Simulation summary

ZnInPS (R3m) by HSE06 hybrid DFT -> ΔE_f -0.6 eV atom⁻¹
Ru3GaC (Pm-3m, #221), on the lattice of Co3GaC by DFT (PBEsol) -> Poisson's ratio (Voigt–Reuss–Hill average) 0.324, longitudinal wave speed c_L in a polycrystal 9.193 km s⁻¹, aggregate shear-wave velocity V_S 4.693 km s⁻¹, Θ_D (elastic) 726.2 K
ZrRh8 (I4/mmm, #139) by r2SCAN meta-GGA -> mass density 11.65 g/cm3, lattice constant c 3.855 Å
Sc3Si (Pm-3m, #221) by HSE12 -> electronic density of states near the Fermi level (within about 0.4 eV) 1.161 states/eV per atom
LaAgW2O8 (silver lanthanum tungstate) (I-4, #82), +0.5% uniaxial strain along [110] by r2SCAN meta-GGA -> volume 14 Å³ per atom
Mn5Al2 (R-3m, #166) by SevenNet-0 (machine-learned potential) -> B_0 122 GPa
Ba3Si4 (Immm, #71) by SCAN+rVV10 -> electronic density of states near the Fermi level (within about 0.2 eV) 0.505 states/eV per atom
HgTaNi2 (P4/mmm, #123) by HSE06 hybrid DFT -> electronic density of states near the Fermi level (within about 0.2 eV) 0.255 states/eV per atom, Fermi velocity averaged over the Fermi surface 6.736 10⁵ m/s
AgIn4 (I4_1/a, #88) by r2SCAN meta-GGA (remark: doubtful: it includes the strain energy of another functional's geometry) -> ΔE_f 0.0 eV atom⁻¹
HfZrMo4O16 (Pm, #6), -0.8% biaxial strain in the (001) plane by CAM-B3LYP -> computed lowest direct band-gap energy E_dir 8.055 eV
SeOCl2 (Pca2_1, #29) by HSE06+D3 -> volume 26 Å³ per atom
BeSe (beryllium selenide) (P6_3/mmc, #194), at 2 GPa by HISS -> volume 14 Å³ per atom
LaFePdSb2 (P4/nmm, #129) by DFT (PBEsol) -> volume 21 Å³ per atom
Y2MnCu4As3 (P-4m2, #115) by DFT (PBEsol) -> mass density 7.294 g/cm3, avg. NN distance r_NN 2.508 Å, lattice parameter along the a axis 3.918 Å, lattice constant c 10.55 Å, mean radius of the first coordination shell around the copper site 2.439 Å
Ir2PbGa2 (P6_3/mmc, #194) by r2SCAN meta-GGA -> ΔE_f -0.2 eV atom⁻¹
Cr2SnC (R3m, #160) by r2SCAN meta-GGA -> mass density 7.169 g/cm3, avg. NN distance r_NN 2.260 Å, lattice parameter along the a axis 3.090 Å, lattice constant c 19.72 Å, ⟨d⟩ from the Sn site to its 12 NNs 2.977 Å
TaRuFeAl (F-43m, #216) by HISS -> B_0 260 GPa
Co6HfZr2Si6 (C2/m, #12), +3.6% shear strain between [010] and [001] by r2SCAN meta-GGA -> avg. NN distance r_NN 2.341 Å, distance from silicon to the closest atom in its first coordination shell 2.215 Å, maximum distance from Si to its first-shell neighbors 2.352 Å
CuNb2Se6 (C2/m, #12) by MVS -> computed energy band gap 0.0 eV
W2Mo4AlGa (P-1, #2), P-1 order by HSE06 hybrid DFT -> computed energy band gap 0.0 eV
C8H8BrNO2 (P21), at 1 GPa by DD-RSH-CAM -> computed lowest direct band-gap energy E_dir 5.189 eV
C10H14O4Pt (P-1, #2) by r²SCAN+rVV10+SOC -> volume 9 Å³ per atom [experiment: volume = 9.54 Å³/atom (200 K, diffraction)]
Sn7Si2C (R3m, #160) by r2SCAN meta-GGA -> electronic density of states near the Fermi level (within about 0.2 eV) 0.244 states/eV per atom
MgNi6Ga (P4/mmm, #123), on the lattice of MgPt6Ga by TASK -> electronic density of states near the Fermi level (within about 0.2 eV) 0.884 states/eV per atom, spin polarization around the Fermi energy -72.01 %, largest atomic spin magnetic moment 0.588 μ_B